How well do first-principles methods describe Ni2Zn11 (I-43m)?

### Volume
| source | value | notes |
|---|---|---|
| r²SCAN | 13.17 Å³/atom | calculated |
| PBEsol | 13.02 Å³/atom | calculated |
| lab | 13.65 Å³/atom | diffraction |